* HfTa2O6 (space group P-3m1), (11-20) surface, 7.2 Å film: PBE (remark: doubtful: it includes the strain energy of another functional's geometry) surface energy per unit area 0.5 J/m^2
* (10-10)-oriented TiNbC2 surface (space group R-3m, No. 166), 3.6 Å slab: r2SCAN mean density of states in a window of roughly ±0.2 eV centred on EF 0.355 states/eV per atom
* vacancy-ordered double perovskite Rb2SnCl6 (space group Fm-3m): r2SCAN (remark: doubtful: it includes the strain energy of another functional's geometry) formation energy -1.8 eV per atom [experimental value: formation enthalpy -1529 kJ/mol (powder, 298 K, solution calorimetry)]
* Na4Ag4SeSTe2 (space group I4mm, No. 107): PBEsol cell parameter a 6.103 Å, unit-cell edge length c 14.53 Å
* Ta2NbC3 (space group I4/mmm, No. 139): PET-OMat-S (machine-learned potential) mean atomic volume 11 Å³ per atom
* ZrTi3Si4 (space group Pm, No. 6), neutral Zr_{Ti} (site 2 of 3), pure-element reservoirs, 32-atom supercell: PBE (remark: doubtful: it includes the strain energy of another functional's geometry) ΔEf 0.1 eV
* Ga5AlP4As2 (space group P3m1, No. 156), Hg_{Ga} (site 3 of 5), 1 out of 15: LDA (remark: doubtful) substitution energy E_sub 1.3 eV
* In4BAs2Sb3 (space group Cm, No. 8): PBE mean density of states in a window of roughly ±0.4 eV centred on EF 0.104 states/eV per atom